Calculated properties

With DFT (r2SCAN), we obtain for Hf12Mo4N15 (P4/mmm) a volume per atom of 12 Å3/atom.

Calculations on lanthanum niobium oxide (La₃NbO₇) (Cmcm) with DFT (r2SCAN) yield a volume per atom of 15 Å3/atom. Experimentally, it has a volume of 15.01 Å³/atom (diffraction).

With r2SCAN+rVV10, we obtain for K₆MgTa₂P₆O₂₄ (P-3) a volume per atom of 15 Å3/atom.

With DFT (r2SCAN), we obtain for Ba2Cu2Te (R-3m) a volume per atom of 32 Å3/atom.

With r2SCAN+rVV10, we obtain for gallium lead tin antimonide (Ga₁₅PbSnSb₁₅) (Cm) a volume per atom of 29 Å3/atom.

With DFT (r2SCAN), we obtain for spinel zinc aluminum sulfide a volume per atom of 18 Å3/atom. When ZnAl2S4 (Fd-3m) is measured, the volume is 17.88 Å³/atom (diffraction).

With r2SCAN+rVV10, we obtain for TiSnWO7 (P21/c) a volume per atom of 11 Å3/atom.

With DFT (r2SCAN), we obtain for lanthanum iridium oxide (LaIrO₅) (P-1) a volume per atom of 15 Å3/atom.

With DFT (r2SCAN), we obtain for scandium rhenium silicide (Sc₂Re₃Si) (P6₃/mmc) a volume per atom of 17 Å3/atom.

With r2SCAN+rVV10, we obtain for the Mg-In compound MgIn₉ (P-6m2) a volume per atom of 25 Å3/atom.

Calculations on zirconium vanadium silicide (ZrVSi) (Pnma) with DFT (r2SCAN) yield a volume per atom of 16 Å3/atom. Experiment gives ZrVSi (P4/nmm) a volume of 16.41 Å³/atom (diffraction).

With r2SCAN+U, we obtain for zinc nickel ruthenium oxide (Zn₅Ni₂₄RuO₃₀) (C2/m) a volume per atom of 9 Å3/atom.

With vdW-DF-cx, we obtain for Bi₂SeS₃ (Cmc2₁) a volume per atom of 24 Å3/atom.

With DFT (r2SCAN), we obtain for lead hafnium oxide (Pb₃HfO₈) (P2/c) a volume per atom of 13 Å3/atom.

With DFT (r2SCAN), we obtain for WSi2N4 (P21/m) a volume per atom of 11 Å3/atom.

With DFT (r2SCAN), we obtain for Gd2Zr2O7 (Pmm2) a volume per atom of 13 Å3/atom.